Calculated properties

Within HSE06, a molybdenum-on-vanadium substitution ($\mathrm{Mo_{V}}$) in V$_2$MgSr$_3$O$_9$ (P-3m1) (1 of 6 replaced) is found to have a calculated largest eigenvalue gap in the neighborhood of the Fermi level of 1.758 eV, a calculated highest occupied to lowest unoccupied eigenvalue gap of 0.687 eV, a total spin moment m$_s$ of the cell of 1 μB and a maximum site-projected spin moment of 0.824 μB. Within rVV10, a neutral F vacancy in BiSF (Pnma) (24-atom cell) is found to have a calculated largest eigenvalue gap in the neighborhood of the Fermi level of 1.243 eV and a calculated highest occupied to lowest unoccupied eigenvalue gap of 0.000 eV. Experiment gives Pb0.5Sr0.5TiO3 (alloy) an optical gap of 3.55 eV (film). A neutral Sr vacancy in SrPbTi2O6 (C2/m) (40-atom cell) was studied in HSE06, where its calculated largest eigenvalue gap in the neighborhood of the Fermi level equals 2.395 eV and its calculated highest occupied to lowest unoccupied eigenvalue gap equals 2.395 eV. In experiments on PbHfO3 (perovskite, Pbam), the band gap is 3.4 eV (optical measurement). Within HSE06, lead hafnate (PbHfO$_3$) (R3m) is found to have a calculated largest eigenvalue gap in the neighborhood of the Fermi level of 4.164 eV and a calculated highest occupied to lowest unoccupied eigenvalue gap of 4.164 eV. Within HSE06, CuRbO (I4/mmm) is found to have a calculated largest eigenvalue gap in the neighborhood of the Fermi level of 2.748 eV and a calculated highest occupied to lowest unoccupied eigenvalue gap of 2.748 eV. As measured, Al0.8Sc0.2N (alloy, P63mc) has a band gap of 5.0 eV (film, absorption edge from spectroscopic ellipsometry). Within revM11, ScAl4N5 (Cm) is found to have a calculated largest eigenvalue gap in the neighborhood of the Fermi level of 9.536 eV and a calculated highest occupied to lowest unoccupied eigenvalue gap of 9.536 eV. A silver-on-copper substitution (AgCu) in WCuO$_3$F$_2$ (P2$_1$/m) (1 of 4 replaced) was studied in DSH (remark: doubtful), where its calculated largest eigenvalue gap in the neighborhood of the Fermi level equals 4.128 eV. In experiments on AlGaO3 (alloy, R-3c), the band gap is 6.45 eV (film, XPS energy-loss onset). Within HSE06, a neutral oxygen-site vacancy (VO) (site 1 of 9) in AlGaO$_3$ (Cm) (supercell of 30 atoms) is found to have a calculated largest eigenvalue gap in the neighborhood of the Fermi level of 4.022 eV and a calculated highest occupied to lowest unoccupied eigenvalue gap of 4.022 eV.